Q: What does RPBE give for a free-standing 2D crystal of Ga<sub>4</sub>Al<sub>2</sub>Se<sub>3</sub>S<sub>3</sub>?
A: The computed band gap is 2.31 eV.

Q: What does PBE0@PBE give for rhombohedral NbLiO<sub>3</sub> in R3c, #161?
A: The computed band gap is 6.15 eV.
As measured, it has an optical gap of 3.78 eV (ferroelectric, direct, optical absorption).

Q: What does DFT-HSE06 give for PdHfSi in Pnma, #62?
A: The computed band gap is 0.00 eV.

Task: estimate the DFT (LDA) result for a (11-20)-oriented InCdScO<sub>4</sub> surface in R3m, #160 (thickness t = 8.5 Å).
Answer: computed band gap 1.60 eV

Task: estimate the DFT (LDA) result for a free-standing 2D crystal of alpha-SnO (4L) (remark: doubtful: the gap is so narrow that the bands may be crossed or inverted).
Answer: computed band gap 0.07 eV
In the lab, SnO (P4/nmm) shows an optical gap of 4.2 eV (nanostructure, 1 layer, electron energy-loss onset).

Q: What does DFT (LDA) give for In<sub>3</sub>AlGa<sub>4</sub>O<sub>12</sub> in R3, #146?
A: The computed band gap is 1.82 eV.

Q: What does HSE06@PBE give for a (010)-oriented Bi<sub>2</sub>Pb<sub>2</sub>Te<sub>5</sub> surface in Cm, #8 (thickness t = 9.5 Å) (remark: doubtful: the step to a band edge, which was taken from another method's bands, may not hold here)?
A: The computed band gap is 0.82 eV.

Task: estimate the DFT-PBEsol result for a (001)-oriented ScBN<sub>2</sub> surface in C2/m, #12 (thickness t = 14.6 Å).
Answer: computed band gap 0.00 eV

Q: What does HSE06@PBE give for the (110) surface of MgCdO2 in P4/mmm (4.6 Å film)?
A: The computed band gap is 1.77 eV.

Q: What does DFT (LDA) give for InB<sub>2</sub>P<sub>3</sub> in Imm2, #44?
A: The computed band gap is 0.00 eV.

Q: What does r2SCAN0 give for rock-salt SrS in Fm-3m?
A: The computed band gap is 4.36 eV.
As measured, SrS (Fm-3m) has a band gap of 4.3 eV (rock salt, indirect).

Q: What does HSE06@PBE give for the (110) surface of Ca3BN3 in P4/mmm (7.5 Å film)?
A: The computed band gap is 1.81 eV.